DFT results

formula; symmetry; system; functional; remark; result; expt.
Au5Sb; R32; +1.6% biaxial strain in the (0001) plane; LAK; doubtful; density of states within about 0.2 eV of the Fermi level 0.232 states/eV per atom; -
Nb4VC2N3; P-6m2; -2.25% uniaxial strain along [11-20]; PBE+SOC; -; density of states within about 0.2 eV of the Fermi level 0.478 states/eV per atom; -
rhombohedral dibarium nitride; R3̄m; -; LDA; -; "density of states within about 0.2 eV of the Fermi level 0.667 states/eV per atom; mean Fermi velocity 2.766 10⁵ m/s"; -
Cu6InSn; P4/mmm; on the lattice of Ag6InSn; PBE; doubtful; density of states within about 0.2 eV of the Fermi level 0.413 states/eV per atom; -
tetragonal lead calcium niobium oxide (PbCaNb₂O₆); P4/mmm; -; WC; -; density of states within about 0.2 eV of the Fermi level 0.325 states/eV per atom; -
hexagonal tantalum molybdenum sulfide (TaMoS₄); P6̄m2; (0001) plane strained biaxially by -3.6%; LDA; -; density of states within about 0.2 eV of the Fermi level 0.394 states/eV per atom; -
orthorhombic Zr₃CN₂; Immm; +3.6% shear deformation between [001] and [010]; r2SCAN; -; "density of states within about 0.2 eV of the Fermi level 0.274 states/eV per atom; energy relative to the unstrained cell 7.938 meV/atom; shear stress 5.689 GPa"; -
tetragonal SrHg₂PAs; P4mm; -; WC; doubtful; density of states within about 0.2 eV of the Fermi level 0.086 states/eV per atom; -
hexagonal manganese monoarsenide; P6₃/mmc; -; PBE; -; "density of states within about 0.2 eV of the Fermi level 0.678 states/eV per atom; mean Fermi velocity 3.458 10⁵ m/s; spin polarisation near the Fermi level -16.62 %; largest spin moment on one atom 2.585 μB"; ordered moment = 3.3 μB (for Mn, at 4 K, by neutron diffraction)
WC-type MoN; P-6m2; +2% uniaxial strain along [1-100], other dimensions held; AM05; -; "density of states within about 0.2 eV of the Fermi level 0.549 states/eV per atom; mean Fermi velocity 6.200 10⁵ m/s"; -
ferrite (elemental iron); -; (001) plane strained biaxially by -1%; PBE; -; "density of states within about 0.2 eV of the Fermi level 0.966 states/eV per atom; mean Fermi velocity 3.990 10⁵ m/s; spin polarisation near the Fermi level 45.84 %; largest spin moment on one atom 2.166 μB; energy relative to the unstrained cell 1.954 meV/atom; mean in-plane stress, positive in tension -2.594 GPa"; unstrained Fe (Im-3m): ordered moment = 2.2 μB (for Fe, by neutron scattering)
cubic titanium trialuminide; Pm3̄m; lattice parameters set to HfAl₃ values; r2SCAN; -; "density of states within about 0.2 eV of the Fermi level 0.584 states/eV per atom; shear modulus (Hill average) 60.22 GPa; Young's modulus (Hill average) 145.8 GPa; elastic constant C11 158.6 GPa; elastic constant C12 46.83 GPa; elastic constant C44 63.29 GPa"; "unstrained TiAl3 (tI8, I4/mmm): shear modulus = 93 GPa (polycrystal, average of single-crystal constants); unstrained TiAl3 (I4/mmm): Young's modulus = 215 GPa"
RuCo; R-3m; -; PBEsol; not the ground state; "density of states within about 0.2 eV of the Fermi level 1.345 states/eV per atom; mean Fermi velocity 4.128 10⁵ m/s; spin polarisation near the Fermi level -9.24 %; largest spin moment on one atom 0.962 μB; Drude plasma energy (mean over directions) 8.170 eV; Drude plasma energy (in the basal plane) 8.396 eV"; -
rhombohedral Nb-Ta-Ru compound Nb₂Ta₃Ru₃; R3̄m; under 12 GPa; r2SCAN; -; density of states within about 0.2 eV of the Fermi level 0.824 states/eV per atom; -
monoclinic ordered ZrS₀.₅SeTe₀.₅; Cm; -; r2SCAN+rVV10; doubtful; density of states within about 0.2 eV of the Fermi level 0.078 states/eV per atom; -
rhombohedral Al-Ag compound AlAg; R3̄m; -; PBEsol; -; "density of states within about 0.2 eV of the Fermi level 0.320 states/eV per atom; mean Fermi velocity 10.07 10⁵ m/s"; -
rhombohedral Pt-Au-In compound PtAuIn₄; R3̄m; (0001) plane strained biaxially by +1.5%; PBE; -; "density of states within about 0.2 eV of the Fermi level 0.354 states/eV per atom; energy relative to the unstrained cell 3.026 meV/atom; mean in-plane stress, positive in tension 1.422 GPa"; -
trigonal ZrMo₃C₂N₂; P3̄m1; (112̄0) plane strained biaxially by +3%; PBEsol; -; "density of states within about 0.2 eV of the Fermi level 0.353 states/eV per atom; energy relative to the unstrained cell 36.48 meV/atom; mean in-plane stress, positive in tension 17.95 GPa"; -
hexagonal molybdenum niobium nitride (Mo₂NbN₃); P6̄; uniaxially strained by +1.5% along [0001]; r2SCAN; -; "density of states within about 0.2 eV of the Fermi level 0.759 states/eV per atom; energy relative to the unstrained cell 3.155 meV/atom; uniaxial stress, positive in tension 6.304 GPa"; -
tetragonal Rb₂Sn₂H₅Br; P4/mmm; -; PBE; doubtful; density of states within about 0.2 eV of the Fermi level 0.061 states/eV per atom; -
tetragonal strontium titanium ruthenium oxide (Sr₂TiRuO₆); P4/mmm; -; PBE; -; density of states within about 0.2 eV of the Fermi level 0.334 states/eV per atom; -
tetragonal lanthanum nickel zinc antimonide (La₂NiZnSb₄); P4̄m2; under 8 GPa; PBE; -; density of states within about 0.2 eV of the Fermi level 0.320 states/eV per atom; -
ferrous telluride; -; two-dimensional crystal; PBE; doubtful; "density of states within about 0.2 eV of the Fermi level 0.523 states/eV per atom; spin polarisation near the Fermi level 11.18 %"; -
hexagonal InGaAsI; P6̄m2; -; LDA; doubtful: it relaxed to a cell whose proportions differ from the given one's by over 8%; density of states within about 0.2 eV of the Fermi level 0.461 states/eV per atom; -
rocksalt titanium(III) nitride; -; (110) plane strained biaxially by +1.5%; PBE; -; "density of states within about 0.2 eV of the Fermi level 0.440 states/eV per atom; mean Fermi velocity 6.775 10⁵ m/s; energy relative to the unstrained cell 7.472 meV/atom; mean in-plane stress, positive in tension 8.197 GPa"; -
rhombohedral tantalum molybdenum carbide (Ta₄MoC₅); R3̄m; (101̄0) plane strained biaxially by -0.75%; PBEsol; -; "density of states within about 0.2 eV of the Fermi level 0.356 states/eV per atom; energy relative to the unstrained cell 2.760 meV/atom; mean in-plane stress, positive in tension -5.304 GPa"; -
rhombohedral Pt-Ni-Zn compound PtNi₃Zn₄; R3; lattice parameters set to PtNi₃Al₄ values; WC; -; density of states within about 0.2 eV of the Fermi level 0.526 states/eV per atom; -
cubic triiron silicide; Pm3̄m; -; WC; -; "density of states within about 0.2 eV of the Fermi level 0.930 states/eV per atom; mean Fermi velocity 2.106 10⁵ m/s; spin polarisation near the Fermi level -43.49 %; largest spin moment on one atom 2.025 μB"; Fe3Si (Fm-3m): ordered moment = 1.2 μB (for Fe)
orthorhombic ordered Hf₀.₆Zr₀.₄N; Immm; uniaxially strained by -3% along [010]; PBEsol; -; "density of states within about 0.2 eV of the Fermi level 0.287 states/eV per atom; energy relative to the unstrained cell 21.14 meV/atom; uniaxial stress, positive in tension -20.94 GPa"; -
tetragonal Zr₂HfCN₂; I4/mmm; -; PBE; -; density of states within about 0.2 eV of the Fermi level 0.254 states/eV per atom; -
orthorhombic Ca₂Hf₂GeCl₅; Immm; -; PBE; doubtful: it relaxed to a cell whose proportions differ from the given one's by over 8%; density of states within about 0.2 eV of the Fermi level 0.315 states/eV per atom; -
VC; Fm-3m; on the lattice of TaC; vdW-DF-cx; -; "density of states within about 0.2 eV of the Fermi level 0.794 states/eV per atom; mean Fermi velocity 3.572 10⁵ m/s; shear modulus (Hill average) 106.5 GPa; Young's modulus (Hill average) 239.1 GPa; elastic constant C11 201.1 GPa; elastic constant C12 57.61 GPa"; unstrained VC (B1, Fm-3m): Young's modulus = 434 GPa